First-principles data

crystal; space group; system; method; remark; result; measured
Cs3OCl; Pnma; -; PBE; -; "a-axis lattice constant 9.856 Å; lattice constant b 4.495 Å; length of lattice vector c 16.63 Å; density ρ 4.058 g/cm3; average nearest-neighbor distance 2.996 Å; closest atom–atom distance 2.712 Å"; a = 9.443, b = 4.452, c = 16.32 Å (diffraction, on the paper's own axes)
Hf2TiS6; C2/m; -; LDA; -; volume 19.6 Å^3/atom; -
Pb2TiNbO6; P4/mmm; -; PBEsol; -; "a-axis lattice constant 3.982 Å; length of lattice vector c 7.969 Å"; -
FeB-type TiSi; Pnma; -; PBE; doubtful: it includes the strain energy of another functional's geometry; ΔE_f -0.76 eV/atom; formation enthalpy -143 kJ/mol (mass spectrometry)
ordered Ge0.5Sn0.5C; R3m; -; PBE; -; ΔE_f 0.71 eV/atom; -
Sr3P4; Fdd2; (010) surface, 12.9 Å film; r2SCAN; -; ionisation energy 3.33 eV; -
ScBiSb2Se3Te3; Pm; 2D sheet, 1-layer slab; PBE+D3(BJ); doubtful; ionisation energy 5.48 eV; -
ordered Cd0.5Zn0.5S0.5Se0.5(11-20); R3m; 6.0 Å slab; PBE; -; ionisation energy 5.84 eV; -
In2AlSb2As; P3m1; -; MACE-MPA-0 (machine-learned potential); -; volume 31.7 Å^3/atom; -
Sn5Si4Ge; R3m; -; PET-OMat-S (machine-learned potential); -; K_0 47 GPa; -
cubic ZnS(110); -; 3.9 Å slab; r2SCAN; doubtful: it includes the strain energy of another functional's geometry; surface energy γ 0.43 J/m²; -
YSc2InN4; Pmmm; C atom occupying a N lattice site (C_N) (next to 2 In, 2 Sc and 2 Y), 1 out of 16; PBEsol; -; "a-axis lattice constant 3.279 Å; lattice constant b 4.692 Å; length of lattice vector c 6.453 Å; mean dopant-site bond length (CN = 6) 2.322 Å; ΔV_atom/V_atom 0.595 %"; -
LaYO3(001); C2/m; 5.7 Å slab; r2SCAN; -; calculated direct band gap 3.953 eV; -
ordered Al0.5In0.5CuO2; P-3m1; -; PBE; -; "a-axis lattice constant 3.110 Å; length of lattice vector c 11.64 Å"; -
Ge-I; -; -; LDA; -; volume 22.3 Å^3/atom; volume 22.64 Å³/atom (298 K, diffraction)
greenockite (CdS); -; (11-20)-oriented surface, 10.3 Å slab; PBE+D3(BJ); -; ionisation energy 6.04 eV; CdS (P63mc): ionisation energy 7.21 eV
ordered W0.5Mo0.5SeS; P3m1; -; MACE-MPA-0+D3(BJ) (machine-learned potential); -; K_0 58 GPa; -
LaCuOS; P4/nmm; -; PBE; -; ΔE_f -2.04 eV/atom; -
Nb2CN; R-3m; neutral vacant C site (Va_C), 28-atom supercell, referenced to the pure elements; PET-OMAD-S (machine-learned potential); -; E_f 0.75 eV; -
HfNbTi2O8; Cmm2; neutral vacant Ti site (Va_Ti) (site 2 of 2), supercell of 24 atoms; HSE06; -; "total spin moment m_s of the cell 2 Bohr magnetons; largest atomic spin magnetic moment 0.495 Bohr magnetons"; -
MnFeP2S6; C2; -; HSEsol; -; total magnetic moment per atom 0.90 μB per atom; -
Y2ScInN4; C2/m; (010) surface, 6.7 Å film; PBEsol; -; ionisation energy 3.74 eV; -
SnGe2SiO8; P2; neutral O vacancy (site 3 of 4), 24-atom cell; PBE0; -; "calculated largest eigenvalue gap in the neighborhood of the Fermi level 3.599 eV; calculated E_gap (HOMO-LUMO) 3.599 eV"; -
alpha-Bi2Pd; -; -; PBEsol; -; volume 24.8 Å^3/atom; volume 24.95 Å³/atom (diffraction)
Zr4CdSnC2; P-6m2; Pb atom occupying a Sn lattice site (Pb_Sn), 1 out of 4; PBEsol; -; density of states within about 0.4 eV of the Fermi energy 0.474 states/eV per atom; -
orthorhombic TlI; -; 2D sheet, 2-layer stack; r2SCAN+rVV10; -; ionisation energy 5.33 eV; TlI (Cmcm): ionisation energy 5.6 eV (p-type)
Sr2In2GaPb; P3m1; Au atom occupying a Ga lattice site (Au_Ga), 1 out of 4; PBE+D3; doubtful: it includes the strain energy of another functional's geometry; substitution energy -0.97 eV; -
BiSb3Se4Te2; -; 2D sheet; WC; -; ionisation energy 5.76 eV; -
GeSb2Te4; R3m; Au atom occupying a Ge lattice site (Au_Ge), 1 out of 4; rev-vdW-DF2; -; "a-axis lattice constant 4.258 Å; length of lattice vector c 40.86 Å; mean dopant-site bond length (CN = 3) 2.812 Å; ΔV_atom/V_atom -1.925 %"; -
Sn3S4Se2; Cm; 2D sheet, 1-layer slab; LDA; doubtful; E_vac − E_CBM 5.25 eV; -
ordered In0.4Al0.6As; Imm2; -; PET-OMAD-S+D3(BJ) (machine-learned potential); -; ΔE_f -0.26 eV/atom; -
NbWS4; P-6m2; neutral vacant Nb site (Va_Nb), supercell of 24 atoms; GFN1-xTB (tight binding); -; density of states within about 0.4 eV of the Fermi energy 0.491 states/eV per atom; -